Simulation summary

compound	space group	method	unit-cell edge length a [Å]	cell parameter along the c axis [Å]	measured
LiRhF6	R-3	r²SCAN	4.894	13.47	a = 5.02, c = 13.559 Å (299 K, synchrotron powder XRD)